DFT results

NiPtIr2 (space group I-4m2, tetragonal) by hybrid DFT (HSE06) => lowest q = 0 optical phonon frequency ν_opt (minus sign if imaginary) 141.6 cm⁻¹
ZnRb2O2 (space group I4/mmm, tetragonal) by PBEsol+D3(BJ) => formation energy per atom -1.5 eV/atom
BeZnSe2 (space group I-42d) by AM05 (remark: doubtful: it includes the strain energy of another functional's geometry) => formation energy per atom -0.7 eV/atom
TaTiCd (space group P4/nmm, tetragonal) by MACE-MPA-0 (machine-learned potential) => formation energy per atom 0.0 eV/atom
Ba2HgO2Cl2 (space group C2/m) by HSE06+BSE => lowest direct exciton binding energy 1.629 eV, E_opt (first bright exciton) 4.623 eV, refractive index at λ = 589 nm from the Bethe–Salpeter equation 2.008
CuRbCs4O2Se (space group P4/mmm, tetragonal) by DD-r²SCANH+SOC => theoretical band gap 3.3 eV
β-MnB, +2% biaxial strain in the (100) plane by DFT (r2SCAN) => mean atomic volume 9 Å³ per atom [lab value: unstrained MnB (Pnma): volume = 8.58 Å³/atom (diffraction)]
Mo2LaB2N (space group I4/mmm, tetragonal) by DFT (r2SCAN) => mean atomic volume 14 Å³ per atom
tetragonal BiOBr by SevenNet-l3i5+D3(BJ) (machine-learned potential) => highest phonon frequency at q = 0 for the cell used in the calculation 486.0 cm⁻¹
Fe2TlNaS4 (space group C2, monoclinic) by hybrid DFT (HSE06) => theoretical direct gap E_g,dir 2.075 eV, max. atomic spin moment m_s 3.386 Bohr magnetons
RhLaP (space group P6_3/mmc, hexagonal) by DFT-PBEsol => formation energy per atom -1.3 eV/atom
Zn3PbSe2STe (space group Cm, monoclinic) by DFT (r2SCAN) => formation energy per atom -0.6 eV/atom
Ag2SiS3 (space group Cc, monoclinic), -3% uniaxial strain along [010] by hybrid DFT (HSE06) => theoretical direct gap E_g,dir 2.482 eV, strain energy per atom 3.632 meV per atom, σ_uniaxial (tensile > 0) -1.724 GPa
TiHfS4 (space group Imma, orthorhombic) by hybrid DFT (HSE06) => theoretical band gap 0.6 eV
hexagonal diamond Si, +2% biaxial strain in the (11-20) plane, other dimensions held by DFT-PBEsol (remark: without LO-TO splitting) => maximum zone-center phonon frequency (no LO-TO splitting) 488 cm⁻¹ [lab value: unstrained Si (4-layer polytype, P63/mmc): highest zone-centre phonon = 516 cm⁻¹ (powder, Raman at room temperature)]
AgCaAsO4 (space group Cmcm, orthorhombic) by DFT (LDA) (remark: doubtful: it includes the strain energy of another functional's geometry) => formation energy per atom -1.9 eV/atom